AlInMn4B4 (Cmmm, No. 65), FM | GGA-PBEsol | lattice parameter a: 2.853 Å | length of lattice vector b: 11.85 Å | c: 5.673 Å | mass per unit volume: 7.011 g/cm3 | average nearest-neighbor distance: 2.022 Å
pilsenite (Bi4Te3) (R-3m) | PBE+D3(BJ) | lattice parameter a: 4.445 Å | c: 41.56 Å | mass per unit volume: 8.539 g/cm3 | average nearest-neighbor distance: 3.101 Å; vs experimental value: a = 4.451, c = 41.888 Å (diffraction), density = 8.45 g/cm³ (pilsenite)
P2Se3, sheet, +1% uniaxial strain in its plane, at right angles to a shortest lattice vector | GGA-PBEsol | lattice parameter a: 4.201 Å | length of lattice vector b: 11.55 Å | average nearest-neighbor distance: 2.288 Å | height difference Δz between the highest and lowest atoms: 2.777 Å | minimum first-shell coordination distance d_min of P: 2.280 Å | longest P–X distance (X = first-shell neighbor): 2.323 Å
PbScY (I4/mmm, No. 139), ε_biax = -2.25% in the (001) plane | GGA-PBE | lattice parameter a: 4.393 Å | c: 16.53 Å | mass per unit volume: 7.104 g/cm3 | average nearest-neighbor distance: 3.126 Å | minimum first-shell coordination distance d_min of Y: 3.182 Å | longest Y–X distance (X = first-shell neighbor): 3.620 Å